| Compound | Space group | System | Functional | Remark | Result | experimental value |
|---|---|---|---|---|---|---|
| SnBiSbTe4 | - | free-standing 2D crystal, in-plane strain: +3%, biaxial | HSE06@PBE | - | calculated bandgap 0.8 eV | - |
| ordered Ba0.25Ca0.75O | C2/m, monoclinic | ε_biax = -1.5% in the (010) plane | HSE06@PBE | - | calculated direct band gap 4.772 eV | - |
| ordered NbW0.5Mo0.5Se4 | Imm2, orthorhombic | - | PBE+D3(BJ) | - | formation enthalpy -0.7 eV per atom | - |
| ordered ScIn0.5Ga0.5O3 | P-3m1, trigonal | - | SevenNet-l3i5 (machine-learned potential) | - | bulk modulus K 153 GPa | - |
| ordered Mg0.25Cd0.25Zn0.5O | Pmm2, orthorhombic | ε_biax = -1% in the (100) plane | DFT (LDA) | - | strain energy Es 1.658 meV atom⁻¹; mean biaxial stress (tension positive) -2.021 GPa | - |
| Sn2PtS5Se | P3m1, trigonal | - | PBE+D3(BJ) | - | calculated bandgap 0.4 eV | - |
| normal spinel magnesium indium oxide | - | - | DFT-PBEsol | - | atomic volume 13 Å3/atom | - |
| BiSb3Se3Te3 | - | sheet, +1.2% biaxial strain in its plane | DFT-PBE | - | calculated bandgap 0.5 eV | - |
| CeO2 (ceria) | P4_2/mnm, tetragonal | - | DFT (r2SCAN) | - | atomic volume 16 Å3/atom | CeO2 (Fm-3m): volume 13.18 Å³/atom (298 K, diffraction) |
| tetragonal barium peroxide | I4/mmm, tetragonal | - | DFT-PBEsol | - | unit-cell edge length a 3.805 Å; lattice parameter c 6.820 Å; D_calc 5.696 g cm⁻³; avg. NN distance rNN 1.878 Å; shortest center-to-vertex distance in the Ba coordination polyhedron 2.669 Å; maximum first-shell Ba–neighbour separation r_max 2.791 Å | a = 3.815, c = 6.851 Å (tetragonal CaC2 type, 298 K), density 5.43 g/cm³ (tetragonal) |
| rock-salt ScS | Fm-3m | +0.75% biaxial strain in the (110) plane | DFT-PBEsol | - | D_calc 3.707 g cm⁻³; avg. NN distance rNN 2.578 Å; shortest center-to-vertex distance in the S coordination polyhedron 2.578 Å; maximum first-shell S–neighbour separation r_max 2.596 Å; lattice strain Δd/d0 of the (110) planes -0.613 % | unstrained ScS (NaCl type, Fm-3m): density 3.66 g/cm³ (298 K) |
| LaBiGa2O6 | P-3m1 | - | DFT-PBEsol | - | D_calc 7.055 g cm⁻³; avg. NN distance rNN 2.012 Å; unit-cell edge length a 3.709 Å; lattice parameter c 11.52 Å; average Ga-site bond length (2 nearest neighbors) 1.848 Å | - |
| Au3CuSn4 | P2/m, monoclinic | - | DFT (LDA) | doubtful: it includes the strain energy of another functional's geometry | formation enthalpy -0.2 eV per atom | - |
| Cs4Au6S5 | P31m, trigonal | under 1 GPa pressure | DFT-PBEsol | - | atomic volume 30 Å3/atom | Cs4Au6S5 (P31m) at ambient pressure: volume 32.04 Å³/atom (diffraction) |
| ordered Zr0.5Hf0.5O2 | Pmmn, orthorhombic | - | DFT (LDA) | - | atomic volume 11 Å3/atom | - |
| Ge2CO2 | - | free-standing 2D crystal, in-plane strain: -1.5%, biaxial | PBE+D3(BJ) | - | strain energy Es 5.223 meV atom⁻¹; mean normal membrane stress (tension positive) -2.882 N/m | - |
| bulk Janus 3R-MoSSe | - | (0001)-plane biaxial strain: -3%, cell clamped out of plane | optB88-vdW | - | lowest zone-center optical phonon frequency (negative if imaginary) 202.5 cm^-1 | - |
| InNaO | P4/mmm | +1.5% biaxial strain in the (001) plane | DFT-PBEsol | - | density of states within about 0.2 eV of the Fermi energy 0.222 states/eV per atom; ⟨vF⟩ 5.350 10⁵ m/s; strain energy Es 1.990 meV atom⁻¹; mean biaxial stress (tension positive) 1.302 GPa | - |
| CoNi3Si8 | Pmmm, orthorhombic | +2.4% strain applied along the [001] axis | GFN1-xTB (tight binding) | - | strain energy Es 1.822 meV atom⁻¹; uniaxial stress σ (positive in tension) 1.694 GPa | - |
| CuBiO3 | R-3c | - | PBE+D3(BJ) | doubtful: it includes the strain energy of another functional's geometry | formation enthalpy -0.7 eV per atom | - |
| ordered GaP0.5As0.5 | P-4m2, tetragonal | ε_biax = +1% in the (100) plane | DFT-PBEsol | doubtful | mean clamped-ion dielectric constant 12.32; polarization-averaged long-wavelength refractive index 3.510 | - |
| ZrMoN2 | P-6m2, hexagonal | - | optB88-vdW | - | density of states within about 0.2 eV of the Fermi energy 0.429 states/eV per atom; ⟨vF⟩ 4.334 10⁵ m/s | - |
| Mg3Al2N4 | C2/c, monoclinic | - | DFT (LDA) | doubtful | hole conductivity effective mass (directional harmonic mean) 1.496 m_e | - |
| Sr3Ni2O5F2 | I4/mmm | - | DFT (r2SCAN) | - | maximum local spin moment 1.090 μ_B | - |